{"compound": "zirconium titanium antimonide (ZrTi₂Sb₃)", "space_group": "Pmc2₁", "method": "DFT-r2SCAN", "μ0M [T]": 0.23, "Fermi-level spin polarization [%]": -16}
{"compound": "Co-Ni-Pt compound CoNiPt₁₄", "space_group": "Amm2", "method": "DFT-r2SCAN", "μ0M [T]": 0.38, "Fermi-level spin polarization [%]": -18}
{"compound": "potassium manganese neptunium oxide (KMnNpO₆)", "space_group": "P312", "method": "r2SCAN+U", "μ0M [T]": 0.25}
{"compound": "sodium zinc vanadium fluoride (NaZnVF₆)", "space_group": "P3̄1c", "method": "r2SCAN+U", "μ0M [T]": 0.20}
{"compound": "cobalt aluminum germanide (Co₂AlGe)", "space_group": "P4/mmm", "method": "DFT-r2SCAN", "μ0M [T]": 0.34, "Fermi-level spin polarization [%]": 41}
{"compound": "potassium gadolinium fluoride (K₃GdF₆)", "space_group": "P2₁/c", "method": "DFT-r2SCAN", "μ0M [T]": 0.43}
{"compound": "lanthanum tin germanide (La₁₀Sn₃Ge₃)", "space_group": "P6̄2m", "method": "DFT-r2SCAN", "μ0M [T]": 0.10, "Fermi-level spin polarization [%]": 10}
{"compound": "Fe2As3S", "space_group": "Pm", "method": "DFT-r2SCAN", "μ0M [T]": 0.023, "Fermi-level spin polarization [%]": 19}
{"compound": "lanthanum rhodium bromide (La₇RhBr₁₂)", "space_group": "R3̄", "method": "r2SCAN+rVV10", "μ0M [T]": 0.020, "Fermi-level spin polarization [%]": -43}
{"compound": "lanthanum magnesium gallium silicide (LaMg₂GaSi)", "space_group": "I4mm", "method": "DFT-r2SCAN", "μ0M [T]": 0.031, "Fermi-level spin polarization [%]": 1}
{"compound": "rubidium thallium manganese bromide (RbTl₂MnBr₆)", "space_group": "P1", "method": "r2SCAN+U+rVV10", "μ0M [T]": 0.14}
{"compound": "Cs2PdAs", "space_group": "Cmcm", "method": "r2SCAN+rVV10", "μ0M [T]": 0.049, "Fermi-level spin polarization [%]": -42}
{"compound": "thallium calcium vanadium fluoride (TlCaVF₆)", "space_group": "Imma", "method": "r2SCAN+U", "μ0M [T]": 0.17}
{"compound": "silver gold fluoride (Ag₆AuF₁₂)", "space_group": "P1̄", "method": "DFT-r2SCAN", "μ0M [T]": 0.040}
{"compound": "copper manganese protactinium sulfide (CuMn₄PaS₈)", "space_group": "R3m", "method": "DFT-r2SCAN", "μ0M [T]": 0.33, "Fermi-level spin polarization [%]": 100}
{"compound": "V3Fe4", "space_group": "R-3", "method": "DFT-r2SCAN", "μ0M [T]": 0.62, "Fermi-level spin polarization [%]": 20}
{"compound": "strontium yttrium chromium oxide (SrYCr₂O₈)", "space_group": "F222", "method": "r2SCAN+U", "μ0M [T]": 0.069}
{"compound": "NaCa2PuF8", "space_group": "I4/mmm", "method": "r2SCAN+U", "μ0M [T]": 0.35}
{"compound": "FrEuSb", "space_group": "P4/nmm", "method": "r2SCAN+rVV10", "μ0M [T]": 0.59}
{"compound": "Ti-Mn-Co compound TiMn₃Co₄", "space_group": "Im3̄m", "method": "DFT-r2SCAN", "μ0M [T]": 1.60, "Fermi-level spin polarization [%]": 78}
{"compound": "CrO₇SbY₂", "space_group": "Imma", "method": "r2SCAN+U", "μ0M [T]": 0.26, "measured": "CrO7SbY2 (pyrochlore, Cr/Sb disordered, Fd-3m): saturation moment per atom 0.2355 μB (powder, in a saturating field, SQUID magnetometry)"}
{"compound": "VNi12Al3", "space_group": "P4/mmm", "method": "DFT-r2SCAN", "μ0M [T]": 0.12, "Fermi-level spin polarization [%]": -66}
{"compound": "Pu2Br3Cl", "space_group": "C2/m", "method": "r2SCAN+rVV10", "μ0M [T]": 0.73, "Fermi-level spin polarization [%]": 100}
{"compound": "manganese nickel platinum nitride (MnNi₂PtN)", "space_group": "P4/mmm", "method": "DFT-r2SCAN", "μ0M [T]": 0.13, "Fermi-level spin polarization [%]": -27}